Simulation summary

Formula & Space group & Case & Functional & Remark & Volume [Å³/atom] & observed \\
\hline
MoCo$_2$Ni & No. 123 & - & MS1 & - & 11.3 & - \\
A15 V3Pd & Pm-3n & - & PBEsol & - & 13.4 & volume = 13.96 Å³/atom (diffraction) \\
RbCoC$_4$O$_4$ & No. 82 & - & LDA & - & 15.2 & RbCoC4O4 (C2/c): volume = 19.09 Å³/atom (diffraction) \\
TaV$_2$MoO$_6$ & No. 146 & (0001) biaxial strain, ε = +0.8% & PET-OMat-S (machine-learned potential) & doubtful: it relaxed to a cell whose proportions differ from the given one's by over 8% & 12.1 & - \\
Re4Fe2PdNi3 & P4mm & - & PBEsol & - & 12.6 & - \\
CuAl$_8$ & No. 139 & (001) biaxial strain, ε = +2% & HSEsol & - & 15.9 & - \\
TaTi$_3$C$_2$Ge$_2$ & No. 25 & - & LAK & - & 14.7 & - \\
TiPt$_2$S$_5$Se & No. 156 & (0001) biaxial strain, ε = -1% & r2SCAN+D3(BJ) & - & 19.3 & - \\
BaYAgTe$_3$ & No. 63 & - & r2SCAN & - & 32.8 & volume = 31.42 Å³/atom (diffraction) \\
NbO$_2$ & No. 12 & - & MACE-MPA-0 (machine-learned potential) & - & 14.0 & NbO2 (I41/a): volume = 11.69 Å³/atom (diffraction) \\
Ir7Ge2Si2 & P3m1 & - & PBEsol & - & 15.0 & - \\
HfVO$_4$ & No. 12 & (001) biaxial strain, ε = +1.6% & PBEsol & - & 13.1 & - \\
CaCoSb$_2$ & No. 129 & - & SevenNet-0 (machine-learned potential) & - & 23.4 & - \\
YScO$_3$ & No. 31 & - & r2SCAN & - & 11.7 & - \\
VNi$_6$Si & No. 123 & - & MACE-MPA-0 (machine-learned potential) & - & 11.0 & - \\
VNbO4 & P-4m2 & - & TPSS & - & 10.2 & - \\
ordered InAs$_{0.875}$Sb$_{0.125}$ & No. 146 & - & r2SCAN & - & 26.8 & - \\
Cd5SSeTe3 & Cm & +1.5% biaxial strain in the (001) plane & Stillinger-Weber (force field) & - & 31.2 & - \\
Hg$_2$Zn$_5$O$_7$ & No. 119 & - & MACE-MPA-0+D3(BJ) (machine-learned potential) & - & 13.6 & - \\
In$_2$Ga$_3$AlAs$_6$ & No. 5 & C2-type order, 36% pairs of dissimilar atoms & PBEsol & - & 24.5 & - \\
Rb$_4$TaNb$_3$N$_8$ & No. 81 & - & r2SCAN & - & 19.6 & - \\
BeZnO$_2$ & No. 122 & - & HSE06 & - & 9.0 & - \\
HfMn$_2$As$_2$ & No. 139 & (110) biaxial strain, ε = +0.5% & r2SCAN & - & 14.8 & - \\
Lu5BiTe4 & Immm & - & PET-OMAD-S (machine-learned potential) & doubtful: it relaxed to a cell whose proportions differ from the given one's by over 8% & 27.5 & - \\
Sc$_3$O & No. 182 & (0001) biaxial strain, ε = +1% & PET-OMAD-S (machine-learned potential) & - & 17.4 & - \\
CsBr$_3$ & No. 166 & - & MS2 & - & 59.6 & - \\
NaIF & No. 139 & - & WC & - & 23.1 & - \\
SrLaRu2Si2 & P4mm & - & r2SCAN+SOC & - & 22.5 & - \\
CdHg$_4$Se$_3$Te$_2$ & No. 8 & - & Stillinger-Weber (force field) & - & 30.3 & - \\
Nb$_3$VO$_{10}$ & No. 1 & - & r2SCAN & - & 11.6 & - \\
Rb$_2$AsSnH & No. 11 & - & LDA & - & 29.4 & - \\
Nb$_2$Ti$_3$V$_4$ & No. 164 & (0001) biaxial strain, ε = +1% & r2SCAN+SOC & - & 15.7 & - \\